DFT results

| crystal | space group | system | functional | remark | result | experiment |
|---|---|---|---|---|---|---|
| forsterite (Mg$_{2}$SiO$_{4}$) | - | at p = 7.5 GPa | rigid-ion Morse (force field) | - | volume 10 Å³/atom | Mg2SiO4 (Pnma) at ambient pressure: volume 10.37 Å³/atom (298 K, diffraction) |
| Na$_{2}$TaNbO$_{6}$ | R3 | - | GW (G₀W₀@PBE) | - | calculated smallest direct gap 4.160 eV | - |
| Ni | Im-3m | - | EAM (force field) | doubtful: the cell is unstable against strain in DFT | elastic constant C11 101.9 GPa; elastic constant C12 165.1 GPa; elastic constant C44 135.6 GPa | - |
| Ba2ZnN2 | I4/mmm | - | DFT-LDA | - | lowest optical phonon at the zone centre (negative if imaginary) 74.22 cm⁻¹ | - |
| CdMnO2 | R-3m | -1.2% biaxial strain in the (0001) plane | AM05 | doubtful | density of states within about 0.2 eV of the Fermi level 0.180 states/eV per atom; spin polarisation near the Fermi level 84.26 % | - |
| SnPtSe$_{4}$ | P2/c | uniaxial strain ε = -2.4% along [010] | rev-vdW-DF2 | - | lattice constant a 5.925 Å; lattice constant b 7.457 Å; lattice constant c 6.577 Å; density 7.224 g/cm³; mean distance to the nearest neighbour 2.558 Å; shortest distance from Sn to its first shell of neighbours 2.700 Å | - |
| AgInAsCl | P3m1 | +1% isotropic strain within the (0001) plane | DFT-LDA | - | lowest optical phonon at the zone centre (negative if imaginary) 26.42 cm⁻¹ | - |
| β-HgS | - | - | HSE03 | - | calculated smallest direct gap 0.200 eV | HgS (F-43m): optical gap 0.54 eV (film, absorption edge from transmission and reflection) |
| ScRe$_{2}$SiC | Cmcm | - | GGA-PBE | doubtful: it includes the strain energy of another functional's geometry | energy of formation -0.3 eV/atom | - |
| cubic CsPbCl$_{3}$ | - | - | GGA-PBEsol | - | bulk modulus 25 GPa | bulk modulus 20.5 GPa (cubic perovskite, single crystal, 323 K, adiabatic, Hill average from single-crystal elastic constants, ultrasonic pulse) |
| MgZnO$_{2}$ | R$\bar{3}$m | - | GGA-PBE | doubtful | Poisson's ratio (Hill average) 0.292; longitudinal speed of sound in a polycrystal 7.140 km/s | - |
| Ge2Si | P3m1 | - | LAK | - | hole mass (harmonic mean over directions) 0.141 m_e | - |
| Hg$_{2}$SSe | Cm | +1.6% isotropic strain within the (010) plane | DFT-LDA | - | energy relative to the unstrained cell 3.210 meV/atom; mean in-plane stress, positive in tension 1.237 GPa | - |
| CuSe | - | isolated sheet | GGA-PBEsol | without LO-TO splitting | top optical phonon 237 cm-1 | - |
| Mo$_{3}$C$_{2}$P | R32 | (0001) biaxial strain, ε$_{∥}$ = +2%, ε$_{⊥}$ = 0 | PET-OMat-S (machine-learned potential) | - | energy relative to the unstrained cell 16.60 meV/atom; mean in-plane stress, positive in tension 10.61 GPa | - |
| γ-TiCu | P4/nmm | - | r2SCAN meta-GGA | - | density of states within about 0.2 eV of the Fermi level 0.578 states/eV per atom | - |
| In$_{2}$CrO$_{5}$ | Cmcm | - | PBE+U | - | lattice constant a 3.930 Å; lattice constant b 10.74 Å; lattice constant c 10.26 Å | - |
| MgCdHgSe$_{3}$ | P3m1 | - | GGA-PBEsol | - | bulk modulus 50 GPa | - |
| CoRh$_{3}$ | Cmmm | - | SevenNet-0 (machine-learned potential) | doubtful: it relaxed to a cell whose proportions differ from the given one's by over 8% | lowest optical phonon at the zone centre (negative if imaginary) -77.09 cm⁻¹ | - |
| InS | R3m | at p = 1.5 GPa | optB86b-vdW | - | volume 25 Å³/atom | InS (Pnnm) at ambient pressure: volume 23.29 Å³/atom (diffraction) |
| K2HF | P4/mmm | - | r2SCAN meta-GGA | - | lowest optical phonon at the zone centre (negative if imaginary) 91.53 cm⁻¹; mean electronic relative permittivity 2.243; long-wavelength refractive index (mean over directions) 1.498; birefringence (extraordinary less ordinary index) -0.008 | - |
| ZnCdHgSe$_{3}$ | P3m1 | - | PET-OMat-S (machine-learned potential) | - | volume 28 Å³/atom | - |
| BaHfPt2 | Amm2 | - | GGA-PBE | - | density of states within about 0.2 eV of the Fermi level 0.722 states/eV per atom; mean Fermi velocity 3.113 10⁵ m/s | - |
| Na$_{2}$PdC$_{2}$ | P$\bar{3}$m1 | - | GGA-PBEsol | - | lattice constant a 4.459 Å; lattice constant c 5.211 Å; density 3.265 g/cm³; mean distance to the nearest neighbour 1.952 Å | a = 4.464 Å (powder diffraction) |
| BiSbSe$_{3}$ | - | isolated sheet | PET-OMat-S (machine-learned potential) | - | energy of formation -0.3 eV/atom | - |
| alpha-MoSi2 | I4/mmm | -2.4% uniaxial strain along [001] | GGA-PBE | - | lattice constant a 3.231 Å; lattice constant c 7.685 Å; density 6.296 g/cm³; mean distance to the nearest neighbour 2.551 Å; shortest distance from Mo to its first shell of neighbours 2.573 Å; longest distance from Mo to its first shell of neighbours 2.614 Å | unstrained MoSi2 (C11_b, I4/mmm): density 6.31 g/cm³; unstrained MoSi2 (C11b, I4/mmm): a = 3.211, c = 7.825 Å |
| Zr$_{2}$Ni$_{2}$Ge$_{3}$Si | Pm | - | DFT-LDA | - | lattice constant a 5.338 Å; lattice constant b 3.850 Å; lattice constant c 5.831 Å; density 7.579 g/cm³; mean distance to the nearest neighbour 2.448 Å; β of the conventional cell 93.88 ° | - |
| Zr$_{6}$CoGa$_{2}$ | P$\bar{6}$2m | - | revPBE | - | density of states within about 0.2 eV of the Fermi level 1.183 states/eV per atom | - |
| sinoite (Si$_{2}$N$_{2}$O) | - | uniaxial strain ε = +2.4% along [100] | DFT-LDA | without LO-TO splitting | top optical phonon 1043 cm-1 | - |
| L12 AuPd$_{3}$ | - | - | r2SCAN meta-GGA | without LO-TO splitting | top optical phonon 201 cm-1 | - |
| ScAlN$_{2}$ | P4/mmm | - | GGA-PBE | - | bulk modulus 213 GPa | - |
| ZnGeSe$_{2}$ | R$\bar{3}$m | - | PET-MAD-S 1.6 (machine-learned potential) | - | shear modulus (Hill average) 33.26 GPa; Young's modulus (Hill average) 86.19 GPa; elastic constant C11 117.1 GPa; elastic constant C12 51.05 GPa; elastic constant C13 45.27 GPa; elastic constant C33 115.3 GPa | - |